| crystal | space group | system | functional | remark | cell volume per atom [Å³/atom] | experimental value |
|---|---|---|---|---|---|---|
| MgSnN2 (magnesium tin nitride) | R3m | at 10 GPa | DFT-PBE | - | 13.4 | - |
| Ti4HfCN4 | R3m | - | MACE-MPA-0 (machine-learned potential) | - | 10.2 | - |
| TiO2 | Pnma | -1.5% biaxial strain in the (001) plane | Buckingham (force field) | doubtful: it relaxed to a cell whose proportions differ from the given one's by over 8% | 16.9 | unstrained TiO2 (P42/mnm): volume = 10.39 Å³/atom (diffraction) |
| CrVO4-type titanium orthosilicate | - | - | DFT-PBEsol | - | 10.9 | - |